Calculated properties

Cs2Pb2Cl3Br3 (#115) was studied in PBE+SOC (remark: doubtful: it includes the strain energy of another functional's geometry), where its formation enthalpy equals -1.57 eV atom⁻¹.
Within PBE0@PBE, a 2D sheet of bismuth oxyiodide (uniaxially strained by +2% along a shortest lattice vector) is found to have an ionization potential of 7.17 eV.
Within PBEsol, CuPt-ordered InGaSb2 (#160) (ε_biax = -2% in the (0001) plane) is found to have a lattice parameter a of 4.379 Å, a unit cell dimension c of 22.18 Å, a ρ of 5.789 g cm⁻³, a ⟨d_NN⟩ of 2.676 Å, a distance from antimony to the closest atom in its first coordination shell of 2.641 Å and a distance from Sb to its farthest first-shell neighbor of 2.812 Å.
K2NaCl3 (#164) (ε_biax = +0.75% in the (0001) plane) was studied in PBEsol, where its lattice parameter a equals 4.282 Å, its unit cell dimension c equals 10.44 Å, its ρ equals 2.078 g cm⁻³, its ⟨d_NN⟩ equals 2.993 Å, its distance from potassium to the closest atom in its first coordination shell equals 3.093 Å and its distance from K to its farthest first-shell neighbor equals 3.094 Å.
Within PET-OMat-S (machine-learned potential), a sheet of BiSbSeTe2 (+3% uniaxial strain along a shortest lattice vector) is found to have a ΔE vs. the undeformed cell of 4.338 meV/atom and a uniaxial membrane stress (negative in compression) of 1.396 N/m.
SrZn2N2 (P2/m) (-0.8% uniaxial strain along [100]) was studied in PET-MAD-S 1.6 (machine-learned potential), where its ΔE vs. the undeformed cell equals 0.328 meV/atom and its axial stress under uniaxial loading (tensile positive) equals -0.885 GPa.
Within PBEsol, A15 Ti3Ir (#223) is found to have a density of states N(E) averaged over approximately E_F ± 0.2 eV of 1.345 states/eV per atom.
Within PBE+D3(BJ), AlGaAs2 (P3m1) is found to have a theoretical direct gap E_g,dir of 0.746 eV.
Within PET-MAD-S 1.6 (machine-learned potential), anatase (titanium dioxide) (uniaxial strain ε = -2.4% along [001]) is found to have a ΔE vs. the undeformed cell of 2.502 meV/atom and an axial stress under uniaxial loading (tensile positive) of -2.924 GPa.
Within PBE, CuMnP (P-62m) (remark: doubtful: it includes the strain energy of another functional's geometry) is found to have a formation enthalpy of -0.11 eV atom⁻¹.
Within PET-OMat-S (machine-learned potential), TiSi (Cmmm) (+1% biaxial strain in the (100) plane) is found to have a ΔE vs. the undeformed cell of 1.445 meV/atom and an average in-plane stress (σ_xx + σ_yy)/2 (tensile > 0) of 1.645 GPa.
Within LAK, Zr5CuSn3 (#193) is found to have an atomic volume of 22.1 Å3/atom.
Within PBEsol, beta-Ni3Sb (Fm-3m) is found to have a density of states N(E) averaged over approximately E_F ± 0.2 eV of 0.687 states/eV per atom and a mean magnitude of the group velocity on the Fermi surface of 5.030 10⁵ m/s.
Within PBE, K6Si2O7 (#14) is found to have an atomic volume of 17.8 Å3/atom. In experiments on it, the volume is 17.05 Å³/atom (diffraction).
A 2D sheet of Ge2SSe3 was studied in PBE, where its ⟨d_NN⟩ equals 2.523 Å, its height difference Δz between the highest and lowest atoms equals 3.127 Å, its lattice parameter a equals 3.578 Å, its unit-cell parameter b equals 12.42 Å and its average Ge-site bond length (6 nearest neighbors) equals 2.547 Å.
Ni2PCl (P-4m2) (+2% biaxial strain in the (001) plane) was studied in WC, where its atomic volume equals 15.1 Å3/atom.